Au1 Ba1 Bi1 in No. 187
functional: r²SCAN+rVV10
V/N: 32.6 A^3/atom
expt.: Au1 Ba1 Bi1 (P63/mmc): volume 31.84 Å³/atom (diffraction)

Ir2S3 in Pbcn
functional: r²SCAN+rVV10
V/N: 15.7 A^3/atom